With PET-OMAD-S (machine-learned potential), we obtain for fluorite CaF$_{2}$ (uniaxial strain ε = -1.5% along [111]) a V/N of 13.2 Å3/atom. In the lab, unstrained CaF2 (Fm-3m) shows a volume of 13.58 Å³/atom (diffraction).